Simulation summary

| Crystal | Space group | Case | experiment | Theory | Theoretical Eg [eV] |
|---|---|---|---|---|---|
| W3Nb | P4/mmm, no. 123 | - | - | mBEEF | 0.00 |
| BiLaO2S | P2_1/m, no. 11 | - | - | HSE | 3.45 |
| ilmenite-type magnesium metagermanate | - | - | MgGeO3 (Pbca): optical gap = 5.68 eV (polycrystal, 295 K, diffuse reflectance) | WC | 3.45 |
| Pb5SrTe6 | C2/m, no. 12 | biaxially strained by +1.5% in the (010) plane | - | DD-RSH-CAM | 1.43 |
| AcBaO2Br | I4mm, no. 107 | - | - | HSE | 4.17 |
| Mg4SrBa | F-43m, no. 216 | - | - | HSE | 0.00 |
| Ga2AlB2P5 | Cm | on the lattice of Ga2AlB2As5 | - | GGA-PBEsol | 0.78 |
| CuAu-ordered GaAlN2 | P-4m2 | at 16 GPa | - | GW (G₀W₀@PBE) | 4.62 |
| LiCd2AlSe4 | I-4 | at 8 GPa | - | GGA-PBEsol | 2.04 |
| ditantalum silicide | I4/mcm, no. 140 | biaxially strained by -1.5% in the (001) plane | unstrained Ta2Si (I4/mcm): band gap = 0 eV (metallic, no gap) | HSE | 0.00 |
| AlCuPdIr | F-43m, no. 216 | -0.5% uniaxial strain parallel to [110] | - | HSE | 0.00 |
| Nb2Ta2GeSi | P4mm, no. 99 | using the Ta2Zr2GeSi cell parameters | - | vdW-DF3-opt1 | 0.00 |
| HgSbAs | P3m1, no. 156 | - | - | optB86b-vdW | 0.00 |
| ZnHgCd2S4 | P-4m2, no. 115 | - | - | PBE0@PBE | 2.42 |
| Bi2In4Sr | C2/m, no. 12 | using the BaIn4Bi2 cell parameters | - | r²SCAN | 0.00 |
| InAuPd4 | C2/m, no. 12 | pressure: 3 GPa | - | HSE | 0.00 |